| Crystal | Space group | System | Theory | Remark | Ionization potential [eV] | lab value |
|---|---|---|---|---|---|---|
| ordered W0.5Mo0.5SSe | Cm | free-standing 2D crystal, number of layers: 1 | DFT (PBEsol) | - | 5.51 | - |
| 3R-MoS2 | R3m | free-standing 2D crystal, number of layers: 2 | PBE+D3(BJ) | doubtful | 5.33 | MoS2 (2H monolayer, P63/mmc): ionisation energy = 6.02 eV (monolayer, UPS) |
| ordered Sn0.5Ge0.5Se0.75S1.25 | - | free-standing 2D crystal | DFT (PBE) | doubtful | 6.18 | - |
| ordered Sn0.25Ge0.75Se | P2_1/m | free-standing 2D crystal, number of layers: 1 | HSE06 hybrid DFT | doubtful | 4.63 | - |
| ordered GeTe0.5Se0.5 | Pmc2_1 | free-standing 2D crystal, number of layers: 3 | rev-vdW-DF2 | doubtful | 4.27 | - |
| (100) Ba5 P4 surface | Pnma | 8.3 Å thick film | DFT (PBE) | - | 2.12 | - |
| (11-20) Al1 As3 Ga2 surface | P3m1 | 10.1 Å thick film | PBE+D3(BJ) | - | 5.04 | - |
| (100) Ga1 In2 N3 surface | I-4m2 | 3.4 Å thick film | DFT (PBE) | - | 5.22 | - |
| (010) Al2 As2 Ga1 P1 surface | Imm2 | 18.0 Å thick film | revPBE+D3(BJ) | - | 5.18 | - |
| (010) Al1 As1 Ga2 P2 surface | Cm | 7.8 Å thick film | DFT (PBEsol) | - | 5.36 | - |
| (0001) β-Si3N4 surface | - | 4.3 Å thick film | HSE06@PBE | - | 6.69 | - |
| stishovite (SiO2) | - | (100) surface, 10.6 Å thick film | RPBE | - | 8.51 | SiO2 (amorphous): ionisation energy = 9.4 eV |
| (010) Al1 Nb1 O4 surface | Cmmm | 9.9 Å thick film | optB86b-vdW | - | 7.25 | - |
| Ag1 Bi1 P2 Se6 | R-3 | free-standing 2D crystal, number of layers: 2 | PBE0@PBE | doubtful: the k-mesh, or the interpolation on it, may be too coarse | 6.42 | - |
| (10-10) Al1 N6 Sc5 surface | P31m | 5.4 Å thick film | DFT (PBEsol) | - | 3.07 | - |
| orthorhombic GeSe | - | free-standing 2D crystal, number of layers: 2 | DFT-LDA | - | 4.43 | GeSe (orthorhombic (GeS-type, Pnma)): ionisation energy = 5.47 eV (photoemission) |